First-principles data

Calculations on a sheet of GST-124 (GeSb2Te4) (uniaxial strain ε_xx = +1%, x ∥ shortest lattice vector) with DFT (LDA) (remark: doubtful: the gap is so narrow that the bands may be inverted) yield a mean electron effective mass of 0.09 electron masses.
Calculations on Cu5MnAs in P4/mmm with MGGAC yield a density of states within about 0.2 eV of the Fermi level of 0.447 states/eV per atom, a spin polarisation near the Fermi level of -15.99 % and a largest spin moment on one atom of 4.058 μB.
With PET-OMat-S (machine-learned potential), we obtain for InGeBi in Cm (on the lattice of InGeSb) a bulk modulus of 54 GPa.
With DFT-PBEsol, we obtain for LuLaSb2 in P4/mmm a density of states within about 0.2 eV of the Fermi level of 0.140 states/eV per atom, a shear modulus (Hill average) of 34.29 GPa, a Young's modulus (Hill average) of 86.55 GPa, an elastic constant C11 of 104.5 GPa, an elastic constant C12 of 63.31 GPa and an elastic constant C13 of 13.86 GPa.
Calculations on IrBa2O6 in Fm-3m (biaxially strained by +4.5% in the (110) plane) with DFT-r2SCAN yield a density of 6.506 g/cm³, a mean distance to the nearest neighbour of 2.075 Å and a strain normal to the (110) plane of -3.529 %.
Calculations on InZnRh4Sc2 in R-3m with DFT-r2SCAN yield a density of 9.082 g/cm³, a mean distance to the nearest neighbour of 2.661 Å, a lattice constant a of 4.448 Å, a lattice constant c of 21.83 Å and a mean distance from the In site to its 8 nearest neighbours of 2.749 Å.
Calculations on Zn4Hg3Se3Te4 in R3m (-1% biaxial strain in the (0001) plane) with Stillinger-Weber (force field) yield an energy relative to the unstrained cell of 1.476 meV/atom and a mean in-plane stress, positive in tension of -0.872 GPa.
Calculations on B4NP2As in P3m1 with DFT-HSE06 yield a calculated smallest direct gap of 0.597 eV and a hole mass (harmonic mean over directions) of 0.298 m_e.
With DFT-PBEsol, we obtain for barium nickel trioxide (BaNiO3) in P63mc ((0001)-plane biaxial strain: +2.25%, cell clamped out of plane) a mean in-plane stress, positive in tension of 4.325 GPa.
Calculations on ZrSiC2 in Pmm2 with DFT (LDA) yield a density of states within about 0.2 eV of the Fermi level of 0.402 states/eV per atom.
With DFT-HSE06, we obtain for In5Ga2AlN8 in P3m1 a lattice constant a of 3.393 Å, a lattice constant c of 22.15 Å, a density of 6.413 g/cm³, a mean distance to the nearest neighbour of 2.020 Å, a shortest distance from Ga to its first shell of neighbours of 1.926 Å and a longest distance from Ga to its first shell of neighbours of 2.043 Å.
Calculations on ordered In0.5Ga0.5As0.5Sb0.5 in P4/mmm with DFT-PBEsol yield a density of states within about 0.2 eV of the Fermi level of 0.550 states/eV per atom and a mean Fermi velocity of 8.312 10⁵ m/s.
Calculations on Ti5Ta4Pt in P4/mmm with DFT-PBEsol yield a density of 11.66 g/cm³, a mean distance to the nearest neighbour of 2.767 Å, a lattice constant a of 3.196 Å, a lattice constant c of 16.15 Å and a mean distance from the Pt site to its 8 nearest neighbours of 2.732 Å.
Experimentally, unstrained GaNi3 (Cu3Au type, Pm-3m) has a band gap of 0 eV (a metal, no gap). Calculations on GaNi3 in I4/mmm (uniaxial strain ε = +0.75% along [110]) with DFT-PBEsol yield a calculated band gap of 0.00 eV.
Calculations on ordered BeZnS0.5Te1.5 in R3m with DFT-PBEsol yield an elastic constant C13 of 32.03 GPa, an elastic constant C33 of 124.3 GPa, an elastic constant C44 of 28.91 GPa, a Poisson's ratio (Hill average) of 0.266, a longitudinal speed of sound in a polycrystal of 4.503 km/s and a transverse speed of sound in a polycrystal of 2.542 km/s.
With SevenNet-0 (machine-learned potential), we obtain for TiBiO3 in P63/mmc a volume of 14.0 Å³ per atom.
Calculations on FeV10 in C2/m with r2SCAN+rVV10 yield a volume of 12.8 Å³ per atom.
With DFT-r2SCAN, we obtain for RuTiZrHfN4 in P2/m (biaxially strained by +4.5% in the (001) plane) a calculated band gap of 0.00 eV.
With OFR2, we obtain for Pd5CrP in P4/mmm a calculated band gap of 0.00 eV.
Experimentally, LaFeO3 (Pnma) has a volume of 12.10 Å³/atom (50 K, diffraction). Calculations on LaFeO3 in Imma with DFT-r2SCAN yield a volume of 12.1 Å³ per atom.
Calculations on Pb3Sn5Si2 in Imm2 (biaxially strained by -4.5% in the (010) plane) with DFT-PBEsol (remark: doubtful) yield an energy relative to the unstrained cell of 26.83 meV/atom.
With rVV10, we obtain for Pt2VMoSe8 in P2/m a density of states within about 0.4 eV of the Fermi level of 0.580 states/eV per atom, a spin polarisation near the Fermi level of 27.11 % and a largest spin moment on one atom of 1.371 μB.
With rSCAN, we obtain for GaFe6Ge in P4/mmm ((001)-plane biaxial strain: +3%, cell clamped out of plane) a net magnetic moment of 1.92 μB per atom.
With rev-vdW-DF2, we obtain for AgH4WNO4 in I-4 a formation energy of -1.04 eV per atom.